Formula  Space group  Case  Functional  Result  expt.
Ta3Mo  P2/m  -  rev-vdW-DF2  D(E) averaged from about 0.2 eV below to about 0.2 eV above EF 1.067 states/eV per atom  -
YbGeP2  P3m1  -  r²SCAN  D(E) averaged from about 0.2 eV below to about 0.2 eV above EF 0.375 states/eV per atom; mean carrier speed at the Fermi energy 2.867 10⁵ m/s  -
WTaS2Se2  P-6m2  -  GGA-PBE  D(E) averaged from about 0.2 eV below to about 0.2 eV above EF 0.448 states/eV per atom  -
Pt  Fm-3m  -  RPBE  D(E) averaged from about 0.2 eV below to about 0.2 eV above EF 1.966 states/eV per atom; mean carrier speed at the Fermi energy 3.914 10⁵ m/s; isotropic shear modulus μ (Hill approximation) 54.59 GPa; Young's modulus E in the Hill approximation 151.8 GPa; elastic stiffness constant C11 286.7 GPa; elastic stiffness constant C12 203.3 GPa  shear modulus 64 GPa (fcc), Young's modulus 171 GPa (face-centered cubic), C11 346.7 GPa (fcc, 298 K), C12 251 GPa (fcc)
TaMoS3Se  P3m1  -  PBE+rVV10L  D(E) averaged from about 0.2 eV below to about 0.2 eV above EF 0.410 states/eV per atom  -
TaWCrC  P-3m1  +2.4% uniaxial strain along [0001]  vdW-DF-cx  D(E) averaged from about 0.2 eV below to about 0.2 eV above EF 0.856 states/eV per atom  -
cubic Laves phase LaPt2  -  -  vdW-DF  D(E) averaged from about 0.2 eV below to about 0.2 eV above EF 0.412 states/eV per atom  -
FeTaTe4  P2/m  -  LAK  D(E) averaged from about 0.2 eV below to about 0.2 eV above EF 0.520 states/eV per atom; spin polarisation near the Fermi level 13.00 %; maximum atom-resolved spin moment 2.786 μB  -
CuO  P4_2/mmc  -  DFT-LDA  D(E) averaged from about 0.2 eV below to about 0.2 eV above EF 0.564 states/eV per atom; mean carrier speed at the Fermi energy 2.936 10⁵ m/s  -
L10 NiFe  -  +1.5% [001] uniaxial strain, lateral dimensions fixed  r²SCAN  D(E) averaged from about 0.2 eV below to about 0.2 eV above EF 0.625 states/eV per atom; mean carrier speed at the Fermi energy 4.953 10⁵ m/s; spin polarisation near the Fermi level -52.44 %; maximum atom-resolved spin moment 2.950 μB  unstrained NiFe (alloy, Fm-3m): ordered moment 2.6 μB (for Fe, neutron diffuse scattering)
Ta2NbN3  P-6  biaxially strained by +1% in the (0001) plane  revPBE  D(E) averaged from about 0.2 eV below to about 0.2 eV above EF 0.105 states/eV per atom  -
PbSi5  P3m1  +2.4% [0001] uniaxial strain, lateral dimensions fixed  GGA-PBE  D(E) averaged from about 0.2 eV below to about 0.2 eV above EF 0.168 states/eV per atom  -